First-principles data

1. orthorhombic Y2PdCuAl4 in Amm2, (010) face, 10.6 Å film: DFT (PBEsol) workfunction 4.04 eV
2. monoclinic Ti8AlSb2 in C2/m, (100) face, 13.3 Å film: r2SCAN meta-GGA workfunction 3.98 eV
3. Y2ZrCo2 in Immm, (100) surface, 5.6 Å film: r2SCAN meta-GGA workfunction 3.31 eV
4. Y3CuO in Cmcm, (100) surface, 5.3 Å film: BEEF-vdW workfunction 3.04 eV
5. NiAl5, (110) slab, about 8 Å thick: r2SCAN meta-GGA workfunction 4.52 eV
6. orthorhombic Hf3Pd2NiGaAl2 in Amm2, (010) face, 6.1 Å film: DFT (PBEsol) workfunction 4.08 eV
7. cubic CmAs in Fm-3m, (001) face, 8.7 Å film: optB86b-vdW+SOC workfunction 3.88 eV
8. hexagonal LaScCu4 in P6/mmm, (10-10) face, 7.3 Å film: DFT (PBEsol) workfunction 3.90 eV
9. PtCuAl, (110) slab, about 8 Å thick, with Co for the outermost Cu: HISS (remark: doubtful) workfunction 4.38 eV
10. tetragonal TaB2 (tantalum diboride) in I4_1/amd, (100) face, 4.8 Å film: HISS workfunction 5.40 eV; vs experiment: TaB2 (P6/mmm): work function 4.06 eV (extrapolated to 0 K from linear high-temperature dependence)
11. CrGa2Sb2 in Ibam, (010) surface, 11.7 Å film: DFT (PBEsol) workfunction 4.50 eV
12. hexagonal TiTe2 (titanium ditelluride) in P6_3mc, 2D slab, 4 layers: vdW-DF-cx workfunction 5.05 eV; vs experiment: TiTe2 (1T-CdI2 type, P-3m1): work function 5.5 eV ((001) face, very-low-energy electron diffraction)
13. tetragonal LaCuNiGe2 in P4/nmm, (100) face, 6.3 Å film: DFT-LDA workfunction 4.07 eV
14. tetragonal Zr4NiGa in I422, (100) face, 10.0 Å film: optB88-vdW workfunction 2.84 eV
15. TiNb2Zn6 in P6/mmm, (10-10) surface, 6.3 Å film: DFT (PBEsol) workfunction 4.94 eV
16. trigonal CoAu2AgIn in P3m1, (11-20) face, 8.7 Å film: HSE06 hybrid DFT (remark: doubtful: the cells may differ in a second way, such as a distortion that only some of them made, so their differences needn't come from the stated change) workfunction 4.46 eV